crystal & space group & case & functional & remark & calculated minimum vertical band gap [eV] & expt. \\
\hline
cubic K₃TeF & Pm3̄m & +2.4% biaxial strain in the (001) plane, other dimensions held & GGA-PBE & - & 2.320 & - \\
orthorhombic SnHfO₄ & Cmmm & - & HSE & - & 3.778 & - \\
rhombohedral Sb₂SSeTe & R3m & -2.25% biaxial strain in the (0001) plane, other dimensions held & GW (G0W0 from PBE) & doubtful: the step to a band edge, which was taken from another method's bands, may not hold here & 0.237 & - \\
tetragonal Sr₂ScNbO₆ & P4/mmm & on the lattice of Ca2ScNbO6 & revPBE & - & 0.934 & - \\
monoclinic hafnium(IV) oxide & - & +1.5% uniaxial strain along [010] & GGA-PBE & - & 4.113 & unstrained HfO2 (monoclinic, P21/c): smallest direct gap 5.61 eV (powder, 300 K, diffuse reflectance) \\
low cristobalite (silicon(IV) oxide) & - & +1.5% biaxial strain in the (001) plane, other dimensions held & DFT-LDA & - & 5.301 & unstrained SiO2 (P42/mnm): optical gap 8.75 eV (single crystal, 290 K, optical absorption threshold) \\
SiS2-type beryllium dichloride & - & - & PBE+D3(BJ) & - & 6.767 & - \\
cubic dicopper sulfide & Pn3̄m & - & GW (G0W0 from PBE) & - & 1.693 & Cu2S (γ): smallest direct gap 1.83 eV (film, 300 K, transmission and reflection) \\
hexagonal Ga₂TeSe & P6̄m2 & -2.4% uniaxial strain along [11-20], other dimensions held & r²SCAN+rVV10 & - & 0.747 & GaTe0.5Se0.5 (alloy, monoclinic, C2/m): band gap 1.8 eV (nanostructure, photoluminescence) \\
GaAl2N3 & Cm & - & PBE0@PBE & - & 5.267 & GaAl2N3 (alloy, P63mc): band gap 4.87 eV (film, optical transmittance and reflectance) \\
monoclinic WMoS₂Se₂ & Cm & +1.2% shear strain between [010] and [001] & DFT-LDA & - & 1.364 & WMoS2Se2 (alloy, P63/mmc): optical gap 1.74 eV (nanostructure, UV-Vis absorbance) \\
rock-salt strontium monosulfide & Fm3̄m & at 6 GPa & GGA-PBEsol & - & 2.531 & SrS (NaCl structure, Fm-3m) at ambient pressure: smallest direct gap 4.83 eV (2 K, at X) \\
tetragonal InScN₂ & P4̄m2 & on the lattice of GaScN2 & GGA-PBEsol & - & 2.490 & - \\
Li3AsO4 & Pmn21 & +1.5% biaxial strain in the (001) plane & HSE06@PBE & - & 6.099 & - \\
theta-aluminum(III) oxide & - & -0.8% biaxial strain in the (001) plane & HSE06@PBE & - & 6.891 & unstrained Al2O3 (α, R-3c): band gap 8.8 eV (direct) \\
trigonal PbCd₂ZnSe₄ & P3m1 & at 4.5 GPa & PBE+D3(BJ) & - & 1.058 & - \\
monoclinic Hg₃S₂Se & C2 & -1% biaxial strain in the (001) plane & PBE+D3(BJ) & - & 0.910 & - \\
orthorhombic plumbous iodide & Cmce & - & optB86b-vdW & - & 2.215 & PbI2 (2H, P-3m1): band gap 2.55 eV (series limit of Wannier exciton lines, optical absorption) \\
monoclinic Al₂Ga₆Te₃Se₃S₂ & Pm & - & GLLB-SC & - & 1.787 & - \\
tetragonal CdZnO₂ & P4̄m2 & +2.4% biaxial strain in the (001) plane, other dimensions held & HSE & - & 1.425 & - \\
tetragonal GaAl₃P₂Sb₂ & P4̄m2 & - & PBE+D3(BJ) & - & 0.788 & - \\
LaLuO3 & C2/m & +2% uniaxial strain along [100] & r²SCAN+rVV10 & - & 4.327 & unstrained LaLuO3 (perovskite, Pnma): optical gap 5.6 eV \\
hexagonal lithium bromide & P6₃/mmc & -1% biaxial strain in the (10-10) plane & GGA-PBE & - & 4.970 & unstrained LiBr (rock salt, Fm-3m): band gap 7.6 eV (mostly low-temperature values) \\
rock-salt lead monotelluride & Fm3̄m & - & HSE & - & 1.012 & smallest direct gap 0.32 eV (rocksalt, 300 K) \\